DFT results

| Compound | Symmetry | System | Method | Remark | Formation energy [eV per atom] | lab value |
|---|---|---|---|---|---|---|
| ullmannite-type IrBiSe | - | - | r2SCAN+D3(BJ)-ATM | - | -0.34 | - |
| Ti8Pb3SiN4 | R-3m | - | r²SCAN | - | -1.04 | - |
| NbMo$_2$Se$_6$ | Cm | - | vdW-DF2 | doubtful: it includes the strain energy of another functional's geometry | -0.51 | - |
| CuInS$_2$ | Pnma | - | SOGGA | doubtful: it includes the strain energy of another functional's geometry | -0.43 | CuInS2 (I-42d): formation enthalpy -221.7 kJ/mol |
| NdRu2Ge2 | I4/mmm | - | r2SCAN+rVV10 | doubtful: it includes the strain energy of another functional's geometry | -0.72 | - |
| SrRuPb$_2$O$_6$ | P2$_1$/c | - | GGA-PBEsol | - | -1.49 | - |
| LiBaSr$_3$Bi$_3$O$_{12}$ | R-3m | - | optB88-vdW | doubtful: it includes the strain energy of another functional's geometry | -1.93 | - |
| In5BAs6 | Pm | - | r²SCAN | - | -0.19 | - |
| TiIn | Pmma | - | r²SCAN | - | -0.18 | - |
| MgZnSn6O8 | - | sheet | MACE-MPA-0 (machine-learned potential) | - | -1.51 | - |
| Ga$_2$AlAs$_3$ | C2 | - | r²SCAN | - | -0.51 | - |
| Nb$_2$Rh | I4/mcm | - | HSE | doubtful: it includes the strain energy of another functional's geometry | -0.37 | - |
| TiRhSi | Pnma | - | r²SCAN | - | -1.03 | - |
| BaScAuS$_3$ | P2$_1$/m | - | r²SCAN | - | -1.73 | - |
| Cu$_8$GaSi$_2$ | Immm | - | OFR2 | doubtful: it includes the strain energy of another functional's geometry | -0.05 | - |
| Fr$_3$RbCuAg$_3$ | Fmmm | - | r²SCAN | - | 0.27 | - |
| YTeO | Cmce | - | r2SCAN+rVV10 | doubtful: it includes the strain energy of another functional's geometry | -2.54 | - |
| AgIn | P2$_1$/m | - | LDA | doubtful: it includes the strain energy of another functional's geometry | -0.02 | - |
| CaPb2Br6 | C2/m | sheet, 1 layer | r2SCAN+rVV10 | - | -1.60 | - |
| LaCu$_2$O$_4$ | I4$_1$/a | - | BLYP | doubtful: it includes the strain energy of another functional's geometry | -1.69 | - |
| SnMoO4 | I41md | - | r²SCAN | not the ground state; doubtful: it includes the strain energy of another functional's geometry | -1.95 | - |
| Nb$_2$TiVS$_8$ | Cmmm | - | r²SCAN | - | -1.11 | - |
| ordered Sr$_{1.5}$Ca$_{0.5}$Zn | P4mm | - | HSE | doubtful: it includes the strain energy of another functional's geometry | -0.10 | - |
| RuSn | Pm-3m | - | optB88-vdW | doubtful: it includes the strain energy of another functional's geometry | 0.24 | - |
| BaPbTaNbO$_6$ | I4/mmm | - | r²SCAN | - | -2.71 | - |
| ordered CdS$_{0.4}$Se$_{0.2}$Te$_{0.4}$ | Cm | - | MACE-MPA-0 (machine-learned potential) | - | -0.56 | - |
| BaScAuTe$_3$ | P2$_1$/m | - | r²SCAN | - | -1.33 | - |
| ZrWCoSi2 | I-4m2 | - | SevenNet-0 (machine-learned potential) | - | -0.56 | - |
| HfTaS2Se2 | Cm | - | PET-MAD-S 1.6 (machine-learned potential) | doubtful: it includes the strain energy of another functional's geometry | -1.35 | - |
| Cd5Hg7S10Se2 | Pm | - | GGA-PBEsol | - | -0.35 | - |
| Ca$_2$LaInSeS$_3$ | Pm | - | MACE-MPA-0+D3(BJ) (machine-learned potential) | - | -1.80 | - |
| Sc$_3$PtZn$_3$Si$_2$ | P-62m | - | MACE-MPA-0 (machine-learned potential) | - | -0.74 | - |